Calculated properties

Formula & Space group & System & Theory & Remark & Result & measured \\
\hline
monoclinic As$_2$Ni$_8$P & C2/m, no. 12 & - & GGA-PBEsol & - & atomic volume 11.2 Å³/atom & - \\
orthorhombic BaMg$_5$Hg$_2$ intermetallic & Immm, no. 71 & - & OFR2 & - & near-Fermi-level density of states (DOS, window half-width ≈ 0.2 eV) 0.531 states/eV per atom & - \\
tetragonal niobium titanium nitride NbTiN & P4/nmm, no. 129 & - & AM05 & - & near-Fermi-level density of states (DOS, window half-width ≈ 0.2 eV) 0.403 states/eV per atom & - \\
cubic La$_3$RuSn intermetallic & Pm$\bar{3}$m, no. 221 & P = 1 GPa & LDA+SOC & - & near-Fermi-level density of states (DOS, window half-width ≈ 0.2 eV) 0.605 states/eV per atom & - \\
Li4CuBr5 & R3m & +2% uniaxial strain along [11-20] & r²SCAN & - & hole conductivity effective mass (directional harmonic mean) 1.361 mₑ; E(ε) − E(0) 0.649 meV per atom; axial stress under uniaxial loading (tensile positive) 0.458 GPa & - \\
WCoNi2Ge2 & P4mm & - & optPBE-vdW & - & near-Fermi-level density of states (DOS, window half-width ≈ 0.2 eV) 1.091 states/eV per atom; spin polarization near the Fermi level -27.49 %; maximum local spin moment 0.745 μ_B & - \\
ZrSn2Se6 & P-3m1 & - & r2SCAN+D3(BJ) & - & atomic volume 26.0 Å³/atom & - \\
GeSi8C & R3m & - & r²SCAN & - & near-Fermi-level density of states (DOS, window half-width ≈ 0.2 eV) 0.041 states/eV per atom & - \\
trigonal Na$_2$SSe$_3$Ta$_2$ & P3m1, no. 156 & -2% (0001) biaxial strain & GLLB-SC & - & computed band gap 1.00 eV & - \\
Ag6Si2O7 & P2/c & - & GGA-PBEsol & - & atomic volume 13.1 Å³/atom & volume 13.57 Å³/atom (diffraction) \\
LaPdCuCd & R3m & - & GGA-PBEsol & - & computed band gap 0.00 eV & - \\
orthorhombic CdCu$_2$GeSe$_2$Te$_2$ & Fmm2, no. 42 & - & GGA-PBEsol & - & atomic volume 25.2 Å³/atom & - \\
cubic BeZrIrAl intermetallic & P$\bar{4}$3m, no. 215 & - & r²SCAN & - & theoretical density 8.805 g cm⁻³; mean distance to the closest neighbouring atom 2.561 angstrom; a-axis length 6.223 angstrom & - \\
rhombohedral MgSc$_2$Se$_6$Si & R$\bar{3}$, no. 148 & - & r²SCAN & - & heat of formation -1.26 eV per atom & - \\
monoclinic As$_3$N$_5$ & C2/c, no. 15 & - & SCAN & - & average electron effective mass 0.34 mₑ & - \\
tetragonal cesium palladium mercury bromide Cs$_2$PdHgBr$_6$ & I4/mmm, no. 139 & - & DFT-LDA & - & median optical transition energy 3.655 eV & - \\
rhombohedral In$_7$NP$_6$ & R3m, no. 160 & - & PET-OMat-S (machine-learned potential) & - & heat of formation -0.12 eV per atom & - \\
tetragonal MoRu$_2$Ni intermetallic & P4/mmm, no. 123 & - & DFT-LDA & - & near-Fermi-level density of states (DOS, window half-width ≈ 0.2 eV) 0.678 states/eV per atom; mean Fermi speed 4.587 10⁵ m/s & - \\
trigonal CSi$_{10}$Sn$_5$ & P3m1, no. 156 & - & r²SCAN & - & heat of formation 0.28 eV per atom & - \\
rhombohedral cadmium lead sulfide Cd$_4$PbS$_5$ & R3m, no. 160 & - & GGA-PBEsol & - & atomic volume 26.5 Å³/atom & - \\
rhombohedral Mg$_4$Mn$_3$S$_6$Se & R3m, no. 160 & in the unit cell of Mg$_4$Hg$_3$S$_6$Se & HSE & - & maximum local spin moment 4.552 μ_B & - \\
Co2PtPd & Pmmm & - & DFT-LDA & - & μ$_{orb}$ of the most magnetic element 0.087 μ_B & - \\
monoclinic lithium iron iodide LiFeI$_4$ & P2/m, no. 10 & spins antiparallel between neighbouring (100) planes & r2SCAN+rVV10 & doubtful: a label or description may not fit the structure that was computed & magnetic moment 0.00 μB/atom & - \\
AuZnAs & P-42m & - & AM05 & doubtful: it includes the strain energy of another functional's geometry & energy relative to the ordered F$\bar{4}$3m structure 33.31 meV per atom & - \\
Co2IrAl4 & R-3m & - & WC & doubtful: it includes the strain energy of another functional's geometry & heat of formation -0.58 eV per atom & - \\
trigonal PS$_2$ & P$\bar{3}$m1, no. 164 & - & r2SCAN+D3(BJ) & - & atomic volume 17.8 Å³/atom & - \\
rhombohedral potassium cadmium tin iodide K$_2$CdSnI$_6$ & R3, no. 146 & - & GGA-PBEsol & - & bulk modulus K 19 GPa & - \\
Ba2HfGeO6 & P4/mmm & +2% uniaxial strain along [100] & DFT-LDA & - & E(ε) − E(0) 4.403 meV per atom; axial stress under uniaxial loading (tensile positive) 5.485 GPa & - \\
tetragonal RuIr$_8$ intermetallic & I4/mmm, no. 139 & +3% [100] uniaxial strain & vdW-DF2 & - & computed band gap 0.00 eV & - \\
monoclinic Mo$_2$S$_2$Se$_4$W & Cm, no. 8 & -2.4% (001) biaxial strain & rev-vdW-DF2 & - & E(ε) − E(0) 9.622 meV per atom; direction-averaged in-plane stress σ$_{ip}$ (positive for tension) -3.335 GPa & - \\
orthorhombic Ti$_2$Mo$_5$Co intermetallic & Pmmm, no. 47 & - & PET-OMat-S (machine-learned potential) & - & bulk modulus K 207 GPa & - \\
Ta2CrCo & P4/mmm & - & HSE & - & atomic volume 14.2 Å³/atom & - \\